We ran r2SCAN on Co5 Fe11 (space group P4/mmm, #123) and found that its bulk modulus B_0 is 197 GPa. We ran HSE06 on Cu2 Hg1 Se1 Si1 Te3 (space group Cm, #8) and found that its theoretical smallest direct gap is 0.78 eV and its theoretical band gap including spin-orbit coupling is 0.55 eV. We ran HSE06 on Mg1 O4 Zn3 (space group Cm, #8) and found that its theoretical E_g is 3.06 eV. Experimentally, Mg1 O4 Zn3 (alloy, P63mc) has a band gap of 3.83 eV (film, optical absorption). When LaScGe (space group I4/mmm) is calculated with PBEsol, the shear modulus G is 23.7 GPa and the E is 63 GPa. When Ba1 S3 Te1 (space group Pnma, #62) is calculated with diffusion Monte Carlo on cohesion (with LDA's fixed nodes, against r2SCAN+rVV10), the cohesive energy correction ΔE_coh from diffusion quantum Monte Carlo is -0.27 eV per atom. We ran PBEsol+DMFT at 600 K with a fixed double counting, paramagnetic on Ir1 Ni4 (space group I4/m, #87) and found that its PM-state E_gap (DMFT) is 0.0 eV, its effective mass enhancement from dynamical mean-field theory is 1.50, its γ_DMFT per f.u. is 35.5 mJ/(mol K²), its largest single-axis instantaneous local moment from dynamical mean-field theory is 1.06 Bohr magnetons and its largest screened local moment along one axis from paramagnetic DMFT is 0.18 Bohr magnetons. When O10 Sr4 V3 (space group I4/mmm, #139) is calculated with r2SCAN, the shear modulus G is 97 GPa and the E is 244 GPa. When B3 Co1 Mn1 (space group Cmcm, #63) is calculated with r2SCAN, the largest local moment is 2.59 Bohr magnetons, the magnetization is 0.00 T, the absolute value of the spin polarization at E_F is 0.00 % and the energetic preference for ferromagnetism over the lowest-lying alternative ordering is -94 meV per magnetic atom.